First-principles data

Crystal & Space group & Case & experiment & Method & Remark & Result \\
\hline
Ge1 O2 & C222₁ & - & Ge1 O2 (rutile, P42/mnm): optical gap 5.35 eV (direct-allowed transition) & HSE06 & - & computed band gap 4.98 eV \\
ordered Ga₀.₂₅Al₀.₇₅N & P4̄3m & biaxially strained by +1.6% in the (001) plane & - & GGA-PBEsol & - & static k value 9.1 \\
Ca1 Co5 Hf1 Ni5 & Cmm2 & uniaxial [010] strain of -1.2% & - & LDA & - & electronic density of states near the Fermi level (within about 0.4 eV) 1.340 states/eV per atom; spin polarization near EF -41.37 %; largest local magnetic moment (spin contribution) 1.318 Bohr magnetons; strain energy per atom 1.277 meV atom⁻¹; uniaxial normal stress (compression negative) -2.636 GPa \\
Ga2 N1 P1 & R3m & at 3 GPa & - & GGA-PBE & - & electronic density of states near the Fermi level (within about 0.2 eV) 0.076 states/eV per atom \\
BiSbSe4 & P-6m2 & - & - & PET-MAD-S 1.6 (machine-learned potential) & doubtful: it includes the strain energy of another functional's geometry & formation energy per atom 0.00 eV per atom \\
In1 O6 Tl1 V2 & R3̄ & ordered R3̄ structure with 0% unlike-atom pairs & - & GGA-PBE & - & cell volume per atom 24.8 Å³/atom \\
As1 Bi1 In1 Sb1 & R3m & - & - & MACE-MPA-0 (machine-learned potential) & - & G_VRH 11.83 GPa; polycrystalline Young's modulus (Hill) 32.52 GPa; elastic constant C11 57.80 GPa; elastic constant C12 30.06 GPa; elastic constant C13 40.18 GPa; elastic constant C33 53.02 GPa \\
As3 Ba4 & I4̄3d & - & - & SevenNet-0 (machine-learned potential) & - & cell volume per atom 36.7 Å³/atom \\
C3 Si2 Ti5 & C2/m & at 3 GPa & - & GGA-PBEsol & - & electronic density of states near the Fermi level (within about 0.2 eV) 0.285 states/eV per atom \\
Pb1 Sn1 Zn2 & Pm & biaxially strained by -2% in the (001) plane & - & GGA-PBEsol & - & electronic density of states near the Fermi level (within about 0.2 eV) 0.410 states/eV per atom; mean Fermi speed 11.02 10⁵ m/s \\
N1 Ta1 & I4₁md & - & - & PBE0@PBE & - & computed smallest direct gap 1.968 eV \\
C1 Ti1 & P6₃/mmc & - & - & GGA-PBEsol & - & elastic constant C33 558.0 GPa; elastic constant C44 147.0 GPa \\
S1 Se3 Sn1 W1 & P3m1 & - & - & PBE+D3(BJ) & - & cell volume per atom 21.6 Å³/atom \\
O7 Sc2 Ti2 & C2/m & biaxially strained by +0.75% in the (010) plane & - & r²SCAN & - & maximum distance from Sc to its first-shell neighbors 2.185 Å; out-of-plane strain ε⊥ for the (010) orientation -0.913 % \\
A15 Cr₃Ge & - & uniaxial [110] strain of -2% & - & PET-OMAD-S (machine-learned potential) & - & strain energy per atom 4.925 meV atom⁻¹; uniaxial normal stress (compression negative) -6.948 GPa \\
ordered Zn₀.₅Hg₀.₅S₀.₅Se₀.₅ & P3m1 & at 1.5 GPa & - & GLLB-SC & - & me* 0.08 m_e \\
CdHgBr4 & - & sheet & - & HSE06@PBE & - & ionization potential 7.87 eV \\
Ca2FeO3Cl & - & sheet, +2% biaxial strain in its plane & - & PW91 & - & work function φ 4.71 eV \\
AgIn2 & I4/mmm & started as I4/mmm & AgIn2 (C16, I4/mcm): band gap 0 eV (a metal, no gap) & GGA-PBEsol & - & computed band gap 0.00 eV \\
Ga3 In3 S2 Se4 & - & 2D form & - & GGA-PBEsol & - & formation energy per atom -0.53 eV per atom \\
ordered W₀.₇₅Mo₀.₂₅O₃ & P4/mmm & biaxially strained by +1% in the (110) plane & - & LDA & - & lattice parameter along the a axis 7.579 Å; c-axis length 3.824 Å; density 6.347 g/cm3; ⟨dNN⟩ 1.897 Å; smallest first-neighbour distance of oxygen 1.889 Å; maximum distance from O to its first-shell neighbors 1.912 Å \\
TaNbO5 & Pmc21 & +3% biaxial strain in the (010) plane, other dimensions held & - & r²SCAN & doubtful & harmonic average of the effective mass of holes over crystal directions 4.934 m_e \\
ordered W₀.₈₇₅Mo₀.₁₂₅ & P4̄m2 & +2% [110] uniaxial strain, lateral dimensions fixed & - & EAM (force field) & - & strain energy per atom 9.047 meV atom⁻¹; uniaxial normal stress (compression negative) 8.667 GPa \\
orthorhombic perovskite BaTiO₃ & - & uniaxial [001] strain of +1.5% & unstrained BaTiO3 (Amm2): volume 12.87 Å³/atom (diffraction) & PET-OMat-S+D3(BJ) (machine-learned potential) & - & cell volume per atom 13.3 Å³/atom \\